{"compound": "B1 ScAs", "lab value": "volume 20.39 Å³/atom (diffraction)", "method": "DFT (r2SCAN)", "cell volume per atom [A^3/atom]": 20.5}
{"compound": "ScMn₂Co₄Ga", "space_group": "P4/mmm, tetragonal", "method": "revTPSS", "cell volume per atom [A^3/atom]": 12.0}
{"compound": "ErCl₃", "space_group": "C2/m, monoclinic", "method": "r2SCAN+rVV10", "cell volume per atom [A^3/atom]": 29.0}
{"compound": "Ho₃NbO₇", "space_group": "P2₁/c, monoclinic", "method": "DFT (PBEsol)", "cell volume per atom [A^3/atom]": 13.2}
{"compound": "Na2W2O7", "space_group": "C2", "lab value": "Na2W2O7 (Cmce): volume 14.36 Å³/atom (diffraction)", "method": "r2SCANh", "cell volume per atom [A^3/atom]": 14.1}
{"compound": "Ga7AsN8", "space_group": "Cmc21", "method": "r2SCAN+rVV10", "cell volume per atom [A^3/atom]": 11.9}
{"compound": "KAl3GeSb2", "space_group": "Pnnm", "method": "hybrid DFT (HSE06)", "cell volume per atom [A^3/atom]": 26.7}
{"compound": "KBa₃Bi₃SnO₁₂", "space_group": "R3̄m, rhombohedral", "method": "r2SCAN+rVV10", "cell volume per atom [A^3/atom]": 15.4}
{"compound": "LiIrTe", "space_group": "P63/mmc", "method": "r2SCAN+rVV10", "cell volume per atom [A^3/atom]": 16.1}
{"compound": "K₁₀Cd₄Si₄O₁₇", "space_group": "R3c, rhombohedral", "method": "r2SCAN+rVV10", "cell volume per atom [A^3/atom]": 16.2}
{"compound": "In2S15", "space_group": "R3", "method": "hybrid DFT (HSE06)", "cell volume per atom [A^3/atom]": 30.9}
{"compound": "Ni3Sn", "space_group": "P63/mmc", "lab value": "volume 12.89 Å³/atom (diffraction)", "method": "OFR2", "cell volume per atom [A^3/atom]": 12.4}
{"compound": "CuBe₂GaS₄", "space_group": "I4̄, tetragonal", "method": "hybrid DFT (HSE06)", "cell volume per atom [A^3/atom]": 16.4}
{"compound": "Zr₃Zn", "space_group": "Pm3̄n, cubic", "method": "DFT (r2SCAN)", "cell volume per atom [A^3/atom]": 20.6}
{"compound": "CdZnW₂N₄", "space_group": "P3m1, trigonal", "method": "r2SCAN+rVV10", "cell volume per atom [A^3/atom]": 11.2}
{"compound": "SrC₃Cl", "space_group": "P2₁/m, monoclinic", "method": "DFT (r2SCAN)", "cell volume per atom [A^3/atom]": 14.5}
{"compound": "LaB6", "space_group": "Pm-3m", "lab value": "volume 10.26 Å³/atom (diffraction)", "method": "DFT (r2SCAN)", "cell volume per atom [A^3/atom]": 10.2}
{"compound": "TiNb2Te6", "space_group": "P-31m", "method": "r2SCAN+rVV10", "cell volume per atom [A^3/atom]": 27.2}
{"compound": "FeAsO₄", "space_group": "Cmmm, orthorhombic", "lab value": "FeAsO4 (P21/c): volume 12.36 Å³/atom (diffraction)", "method": "hybrid DFT (HSE06)", "cell volume per atom [A^3/atom]": 9.8}
{"compound": "Sc₂ZrAs₂Se", "space_group": "Immm, orthorhombic", "method": "r2SCAN+rVV10", "cell volume per atom [A^3/atom]": 20.2}
{"compound": "HgMoAsPSe2", "space_group": "P3m1", "system": "no spin", "method": "r2SCAN+rVV10", "cell volume per atom [A^3/atom]": 22.5}
{"compound": "Li₁₂Al₃Si₄", "space_group": "I4̄3d, cubic", "lab value": "volume 15.76 Å³/atom (diffraction)", "method": "DFT (r2SCAN)", "cell volume per atom [A^3/atom]": 15.2}
{"compound": "MgZrN2", "space_group": "I41/amd", "method": "DFT (r2SCAN)", "cell volume per atom [A^3/atom]": 11.4}
{"compound": "MgInN₂", "space_group": "I4̄2d, tetragonal", "method": "r2SCAN+rVV10", "cell volume per atom [A^3/atom]": 14.4}
{"compound": "ScAlO₃", "space_group": "P6₃/mmc, hexagonal", "lab value": "ScAlO3 (Pnma): volume 9.30 Å³/atom (293 K, diffraction)", "method": "DFT (r2SCAN)", "cell volume per atom [A^3/atom]": 10.3}
{"compound": "Sc₄ZrP₅", "space_group": "P6₃/mmc, hexagonal", "method": "DFT (PBEsol)", "cell volume per atom [A^3/atom]": 18.0}
{"compound": "Sc₂V₁₁Ni₃", "space_group": "P4/mmm, tetragonal", "method": "DFT (r2SCAN)", "cell volume per atom [A^3/atom]": 13.8}
{"compound": "Ba4HfAs4", "space_group": "P-43n", "method": "r2SCAN+rVV10", "cell volume per atom [A^3/atom]": 35.0}
{"compound": "NaSbO₂", "space_group": "Cc, monoclinic", "method": "r2SCAN+rVV10", "cell volume per atom [A^3/atom]": 15.2}
{"compound": "BaLa2ZnS5", "space_group": "I4/mcm", "lab value": "volume 24.20 Å³/atom (diffraction)", "method": "DFT (r2SCAN)", "cell volume per atom [A^3/atom]": 24.4}
{"compound": "ordered K₀.₇₅Li₀.₂₅Si", "space_group": "Pnma, orthorhombic", "method": "DFT (r2SCAN)", "cell volume per atom [A^3/atom]": 29.8}
{"compound": "ordered Ti₅Ge₀.₅Si₂.₅", "space_group": "I422, tetragonal", "method": "DFT (r2SCAN)", "cell volume per atom [A^3/atom]": 15.3}